With r²SCAN+rVV10, we obtain for F1 O1 S1 W1 (space group #5) a volume of 16.3 Å³ per atom.
Calculations on Li1 Sn1 (space group #10) with linear response in PBEsol yield an electron-phonon coupling λ of 0.50.
With r²SCAN, we obtain for Ca6Ti5GeO18 (space group P21/c) a density of 4.23 g/cm³, an energy above competing phases of 5 meV/atom and a cohesive energy of 6.32 eV/atom.
Calculations on Ba1 Ga2 Se4 (space group #66) with r²SCAN+rVV10 yield a magnetic moment of 0.00 μB per atom.
With a switching path (energies and Berry phases in r²SCAN+rVV10), we obtain for Ag2 Mn1 S4 Zr1 (space group #6) an ideal switching field of 84.0 MV/cm.
Calculations on Tl4NbMoS4 (space group Pm) with rev-vdW-DF2 yield a formation energy of -0.67 eV per atom.
Calculations on As3 Cd2 Li3 Mg1 (space group #119) with r²SCAN+rVV10 yield a volume of 20.0 Å³ per atom.
With r²SCAN, we obtain for Ge1 Li1 Ni1 Rh1 (space group #216) a volume of 11.9 Å³ per atom.
With PBEsol, for the best-conducting or the mean polarisation, we obtain for O6 Sr2 Ta1 Tc1 (space group #225) (wavelength: 633, thickness: 10) an energy of the lowest plasmon for the best-conducting or the mean polarisation of 1.24 eV.
With HSE, we obtain for Cl2 I1 La2 N1 (space group #46) a calculated band gap of 4.18 eV.
With r²SCAN+rVV10, we obtain for S2 Sn1 Sr1 (space group #144) a formation energy of -1.45 eV per atom.
With HSE06+D3, we obtain for Bi2 I5 La1 Te2 (space group #11) a magnetic moment of 0.00 μB per atom.
Calculations on MgScAl3SiN6 (space group P21) with r²SCAN yield an electronic permittivity of 4.60, a lowest optical vibration at Γ of 137 cm⁻¹, a highest vibration at Γ, with the longitudinal shift of 996 cm⁻¹ and a mean frequency of the polar vibrations of 418 cm⁻¹.
Calculations on Hg3ZrSe2Cl6 (space group P21/c) with a calculation of effective masses (r²SCAN on HSE06+D3's structure, without spin-orbit coupling) yield a mean hole mass of 2.67 mₑ, a density-of-states mass of the electrons of 1.81 mₑ, an electron mass in the lightest direction of 0.95 mₑ, an electron mass in the heaviest direction of 1.65 mₑ, an electrons' distance to the next band at their edge of 0.00 eV and a density-of-states mass of the holes of 3.94 mₑ.
Calculations on Na1 O6 Pb4 Rb3 (space group #146) (compare: mixture) with GGA-PBEsol yield a volume in PBEsol of 22.23 Å³ per atom and a formation energy in PBEsol of -1.228 eV per atom.
Calculations on BaNdO(BO3) (space group P-62m) with PBE0 yield a volume of 15.2 Å³ per atom.
Calculations on Ba1 O6 P2 (space group #1) with DD-RSH-CAM with spin-orbit coupling yield a calculated excess of the least direct gap over the band gap by DD-RSH-CAM of 0.00 eV.
Calculations on As1 Rh1 (space group #62) with r²SCAN yield a width of the hyperbolic range of photon energy of 0.00 eV, a chroma C* of 3, a lightness L* of 77, a redness a* of 0.00, a yellowness b* of 3 and a least plasma energy over polarisations of 2.52 eV.
In the lab, B1 Fe1 Nb1 (P-62m) shows a volume of 11.22 Å³/atom (diffraction). Calculations on B1 Fe1 Nb1 (space group #189) with GGA-PBEsol yield a volume of 10.7 Å³ per atom.
Calculations on N5 Nb1 Ti4 (space group #166) with r²SCAN yield a formation energy of -1.78 eV per atom.
Calculations on tetragonal PbTiO<sub>3</sub> (space group #99) (temperature: 300, bands: hse06, carriers: holes, doping: 19) with AMSET (r²SCAN's bands fitted to HSE06's, with spin-orbit coupling) yield a Seebeck coefficient with 10¹⁹ holes per cm³ at 300 K by AMSET of 237 μV/K, a peak power factor with holes at 300 K by AMSET of 12.2 μW/(cm K²) and a peak figure of merit with holes at 300 K for an assumed lattice of 0.27.
Calculations on skutterudite RhP<sub>3</sub> with r²SCAN yield a formation energy of -0.67 eV per atom.
With isotropic Eliashberg theory in PBEsol, we obtain for Lu2RuHg (space group P4/mmm) a superconducting temperature by isotropic Eliashberg theory of 0.0 K.
With r²SCAN, we obtain for Au1 Bi1 Cl6 Na2 (space group #146) a volume of 26.9 Å³ per atom.
Calculations on Cu2 I3 Rb1 (space group #63) with r²SCAN+rVV10 yield a static dielectric constant of 7.8.
With r²SCAN, we obtain for Hg2 Mg1 S4 Zn1 (space group #82) a density of 5.50 g/cm³, an energy above competing phases of 31 meV/atom and a cohesive energy of 2.74 eV/atom.
Calculations on Co2 Np1 U1 (space group #198) with r²SCAN yield a magnetic moment of 0.00 μB per atom.
With r²SCAN+rVV10, we obtain for As1 Cu1 P1 Sc1 (space group #129) a width of the hyperbolic range of photon energy of 0.35 eV, a chroma C* of 4, a lightness L* of 77, a redness a* of 3, a yellowness b* of 2 and a least plasma energy over polarisations of 1.61 eV.
Experimentally, NaSbTe2 (cubic, Fm-3m) has a density of 5.24 g/cm³ (X-ray density, metastable, quenched). With r²SCAN+rVV10, we obtain for NaSbTe2 (space group I41/amd) a density of 5.49 g/cm³, a cohesive energy of 2.74 eV/atom and a states at Fermi level of 0.05 per eV per atom.
Calculations on Ba1 K2 S4 Sn1 (space group #8) with DD-r²SCANH with spin-orbit coupling yield an excess of the least direct gap over the band gap by DD-r2SCANH of 0.00 eV.
Calculations on F2 Na1 Rb1 (space group #166) with r²SCAN+rVV10 yield a magnetic moment of 0.00 μB per atom.
Calculations on Au1 Br1 F8 Rb2 (space group #71) with r²SCAN+rVV10 yield a magnetic moment of 0.00 μB per atom.